{"compound": "Pb5O4(SO4)", "space_group": "P21/c, no. 14", "method": "HSE", "theoretical minimum direct band gap [eV]": 3.51, "theoretical electronic band gap E_g with SOC included [eV]": 3.32, "theoretical smallest direct gap including spin–orbit coupling (SOC) [eV]": 3.39}
{"compound": "Nb2Rh2GaSb", "space_group": "I-42d, no. 122", "method": "HSE", "theoretical minimum direct band gap [eV]": 0.90, "theoretical electronic band gap E_g with SOC included [eV]": 0.90, "theoretical smallest direct gap including spin–orbit coupling (SOC) [eV]": 0.90}
{"compound": "Bi2GaS4Cl", "space_group": "C2/m", "method": "HSE", "theoretical minimum direct band gap [eV]": 2.18, "theoretical electronic band gap E_g with SOC included [eV]": 1.95, "theoretical smallest direct gap including spin–orbit coupling (SOC) [eV]": 2.01}
{"compound": "LiTlMoCl6", "space_group": "C2", "method": "HSE", "theoretical minimum direct band gap [eV]": 1.28}
{"compound": "Y2O2Te", "space_group": "Fddd, no. 70", "method": "HSE", "theoretical minimum direct band gap [eV]": 2.54, "theoretical electronic band gap E_g with SOC included [eV]": 2.41, "theoretical smallest direct gap including spin–orbit coupling (SOC) [eV]": 2.41}
{"compound": "Tl4HgF4", "space_group": "I4/m, no. 87", "method": "HSE", "theoretical minimum direct band gap [eV]": 3.18, "theoretical electronic band gap E_g with SOC included [eV]": 2.34, "theoretical smallest direct gap including spin–orbit coupling (SOC) [eV]": 3.07}
{"compound": "Ag2PdF8", "space_group": "C2/m, no. 12", "method": "HSE", "theoretical minimum direct band gap [eV]": 2.43}
{"compound": "Rb6BaCl8", "space_group": "Fm-3m, no. 225", "method": "HSE", "theoretical minimum direct band gap [eV]": 6.46, "theoretical electronic band gap E_g with SOC included [eV]": 6.42}
{"compound": "ScCrO4", "space_group": "C2221, no. 20", "method": "HSE", "theoretical minimum direct band gap [eV]": 1.91}
{"compound": "Y7Ta3O18", "space_group": "P-1, no. 2", "method": "HSE", "theoretical minimum direct band gap [eV]": 4.73, "theoretical electronic band gap E_g with SOC included [eV]": 4.53, "theoretical smallest direct gap including spin–orbit coupling (SOC) [eV]": 4.69}
{"compound": "Zn3GeTe2F6", "space_group": "C2", "method": "HSE", "theoretical minimum direct band gap [eV]": 2.98, "theoretical electronic band gap E_g with SOC included [eV]": 2.81, "theoretical smallest direct gap including spin–orbit coupling (SOC) [eV]": 2.81}
{"compound": "InSnF3", "space_group": "Cmcm, no. 63", "method": "HSE", "theoretical minimum direct band gap [eV]": 2.49, "theoretical electronic band gap E_g with SOC included [eV]": 2.30, "theoretical smallest direct gap including spin–orbit coupling (SOC) [eV]": 2.48}
{"compound": "Al2GeS4", "space_group": "Cccm", "method": "HSE", "theoretical minimum direct band gap [eV]": 2.92, "theoretical electronic band gap E_g with SOC included [eV]": 2.89}
{"compound": "YMg3P3", "space_group": "P63/mmc, no. 194", "method": "r²SCAN", "theoretical minimum direct band gap [eV]": 1.86}
{"compound": "BiIn3Se6", "space_group": "P21/m, no. 11", "method": "HSE", "theoretical minimum direct band gap [eV]": 1.72, "theoretical electronic band gap E_g with SOC included [eV]": 1.43, "theoretical smallest direct gap including spin–orbit coupling (SOC) [eV]": 1.46}
{"compound": "CoUS3", "space_group": "Pnma", "method": "HSE", "theoretical minimum direct band gap [eV]": 0.67}
{"compound": "NaCaRhH6", "space_group": "F-43m, no. 216", "method": "r²SCAN", "theoretical minimum direct band gap [eV]": 3.55}
{"compound": "RbUO3Br", "space_group": "P21/m", "method": "HSE", "theoretical minimum direct band gap [eV]": 3.57, "theoretical electronic band gap E_g with SOC included [eV]": 3.05, "theoretical smallest direct gap including spin–orbit coupling (SOC) [eV]": 3.05}
{"compound": "NaLiTiS3", "space_group": "P21/m", "method": "r²SCAN", "theoretical minimum direct band gap [eV]": 1.17}
{"compound": "LiSrLuS3", "space_group": "C2/m, no. 12", "method": "HSE", "theoretical minimum direct band gap [eV]": 2.87, "theoretical electronic band gap E_g with SOC included [eV]": 2.64}
{"compound": "RuP3O9", "space_group": "P21/c, no. 14", "method": "HSE", "theoretical minimum direct band gap [eV]": 2.43}
{"compound": "Cs2KInCl6", "space_group": "Fm-3m", "method": "r2SCAN+rVV10", "theoretical minimum direct band gap [eV]": 4.37}
{"compound": "Sc2S3", "space_group": "C2/m, no. 12", "method": "GW (G₀W₀@r2SCAN)", "theoretical minimum direct band gap [eV]": 2.95, "Z_VBM": 0.76, "quasiparticle residue at the bottom of the conduction band": 0.76, "experiment": "Sc2S3 (Fddd): band gap = 2.8 eV"}
{"compound": "Ra2Ca2Bi2S", "space_group": "I4/mmm, no. 139", "method": "r2SCAN+rVV10", "theoretical minimum direct band gap [eV]": 0.80, "theoretical electronic band gap E_g with SOC included [eV]": 0.26}
{"compound": "SrGaWO5", "space_group": "C2/c, no. 15", "method": "HSE", "theoretical minimum direct band gap [eV]": 1.44}
{"compound": "CsTl2SbBr6", "space_group": "R3, no. 146", "method": "r2SCAN+rVV10", "theoretical minimum direct band gap [eV]": 3.12, "theoretical electronic band gap E_g with SOC included [eV]": 2.74}
{"compound": "Na3Ba3Bi2As", "space_group": "P-62m, no. 189", "method": "HSE", "theoretical minimum direct band gap [eV]": 0.89, "theoretical electronic band gap E_g with SOC included [eV]": 0.59, "theoretical smallest direct gap including spin–orbit coupling (SOC) [eV]": 0.59}
{"compound": "Al2GeTe4", "space_group": "I-4, no. 82", "method": "HSE", "theoretical minimum direct band gap [eV]": 1.88, "theoretical electronic band gap E_g with SOC included [eV]": 0.90, "theoretical smallest direct gap including spin–orbit coupling (SOC) [eV]": 1.82}
{"compound": "TaSbO4", "space_group": "Pc, no. 7", "method": "r²SCAN", "theoretical minimum direct band gap [eV]": 2.92, "theoretical electronic band gap E_g with SOC included [eV]": 2.68, "experiment": "TaSbO4 (Pna21): band gap = 3.7 eV (powder, diffuse reflectance)"}
{"compound": "PbPu2O6", "space_group": "C2/m, no. 12", "method": "r²SCAN", "theoretical minimum direct band gap [eV]": 1.20, "theoretical electronic band gap E_g with SOC included [eV]": 1.16}
{"compound": "Ca3GaP3", "space_group": "Pnma", "method": "HSE", "theoretical minimum direct band gap [eV]": 1.29, "theoretical electronic band gap E_g with SOC included [eV]": 1.28}
{"compound": "K2SnO2", "space_group": "P212121", "method": "HSE", "theoretical minimum direct band gap [eV]": 3.17, "theoretical electronic band gap E_g with SOC included [eV]": 3.17, "theoretical smallest direct gap including spin–orbit coupling (SOC) [eV]": 3.17}